{"formula": "HfW2N3", "sg": "I4/mmm", "xc": "PBE", "volume per atom [Å³/atom]": 11.0}
{"formula": "BiNbSi2 (bismuth niobium silicide)", "sg": "P6_3mc", "xc": "r2SCAN+D3(BJ)", "volume per atom [Å³/atom]": 26.3}
{"formula": "PdNiGeSi", "sg": "P4mm", "xc": "PBE", "volume per atom [Å³/atom]": 14.0}
{"formula": "Ag3CuAu2Sn2", "sg": "Amm2", "xc": "PBEsol", "volume per atom [Å³/atom]": 17.6}
{"formula": "Na3YF6", "sg": "Fm-3m", "xc": "SCAN", "volume per atom [Å³/atom]": 15.8}
{"formula": "NbFeSb", "sg": "F-43m", "xc": "PET-OMat-S (machine-learned potential)", "volume per atom [Å³/atom]": 17.7}
{"formula": "InGaS2", "sg": "I222", "xc": "LDA", "volume per atom [Å³/atom]": 21.5}
{"formula": "LiFeNb2O6", "sg": "Pmm2", "case": "at 8 GPa", "xc": "PBEsol", "volume per atom [Å³/atom]": 10.6}
{"formula": "tetragonal CsO2", "sg": "I4/mmm", "case": "+2% biaxial strain in the (001) plane", "measured": "unstrained CsO2 (I4/mmm): volume 24.55 Å³/atom (diffraction)", "xc": "SevenNet-l3i5 (machine-learned potential)", "volume per atom [Å³/atom]": 25.3}
{"formula": "intermetallic Re3Mn3Pt2", "sg": "P-6m2", "xc": "PET-OMat-S (machine-learned potential)", "volume per atom [Å³/atom]": 13.6}
{"formula": "HfNb3WC5 (hafnium niobium tungsten carbide)", "sg": "R3m", "case": "-1% biaxial strain parallel to (0001)", "xc": "PBEsol", "volume per atom [Å³/atom]": 10.9}
{"formula": "Sr2SbVO6", "sg": "Pm", "case": "under uniaxial strain of -2% in the [100] direction", "xc": "PBE", "volume per atom [Å³/atom]": 16.2}
{"formula": "ordered Sn0.125Si0.875", "sg": "R3", "xc": "LDA", "volume per atom [Å³/atom]": 19.1}
{"formula": "ordered Mg0.5Zn0.5O", "sg": "P3m1", "case": "+0.8% biaxial strain parallel to (0001)", "xc": "rigid-ion Morse (force field)", "volume per atom [Å³/atom]": 11.9}
{"formula": "Cu2Mn2AsSb", "sg": "P4mm", "xc": "MACE-MPA-0 (machine-learned potential)", "remark": "not the ground state", "volume per atom [Å³/atom]": 16.1}
{"formula": "zinc-blende GaN", "case": "under an applied pressure of 8 GPa", "measured": "GaN (P63mc) at ambient pressure: volume 11.52 Å³/atom (diffraction)", "xc": "GFN1-xTB (tight binding)", "volume per atom [Å³/atom]": 12.0}